## Cd2SeTe (P3m1), (11-20) surface, 8.9 Å film
DFT (PBE) results
IP: 5.52 eV

## Fe2P-type BaCl<sub>2</sub>, (10-10)-oriented surface, 20.7 Å slab
DFT (PBEsol) results
IP: 6.85 eV

## Cd3F2Br4 (I4/mmm), (100) surface, 7.9 Å film
DFT (PBEsol) results
IP: 7.13 eV

## Li<sub>2</sub>SbNbO<sub>6</sub> (R-3), (11-20)-oriented surface, 7.8 Å slab
DFT (PBE) results
IP: 7.02 eV

## 3R-MoS<sub>2</sub> (R3m), nanosheet, 5-layer slab
DFT (LDA) results
remark: doubtful
IP: 4.97 eV
experiment: MoS2 (2H monolayer, P63/mmc): ionisation energy = 6.02 eV (monolayer, UPS)

## antifluorite K2O (Fm-3m), (110) surface, 11.2 Å film
r2SCAN+D3(BJ)-ATM results
IP: 2.52 eV

## orthorhombic ZnGeN2 (Pna21), (010) surface, 12.8 Å film
DFT (PBEsol) results
IP: 6.04 eV

## t-ZrO<sub>2</sub>, (100)-oriented surface, 5.4 Å slab
HSE06@PBE results
IP: 5.93 eV